formula, symmetry, measured, functional, volume [Å³/atom]
Zr11Ga5, No. 38, -, r²SCAN, 20.7
MgIn2S4, I-4, MgIn2S4 (Fd-3m): volume = 21.80 Å³/atom (diffraction), r²SCAN, 25.6
Li3UO4, No. 139, -, r2SCAN+U, 10.5
Cd5Te4Cl2, R3m, -, r2SCAN+rVV10, 33.5